Computed values

At the hybrid DFT (HSE06) level, silver thioarsenate (Ag3AsS4) (Pmn21) (under biaxial strain of -1% in the (100) plane) shows a length of lattice vector a of 8.002 Å, a b-axis lattice constant of 6.920 Å, a lattice constant c of 6.589 Å, a mass density of 4.795 g/cm3, a mean NN distance of 2.313 Å and a d_min(Ag–first shell) of 2.528 Å. Measurements on Ag3AsS4 (Pmn21) find a = 7.801, b = 6.973, c = 6.567 Å (diffraction, on the paper's own axes).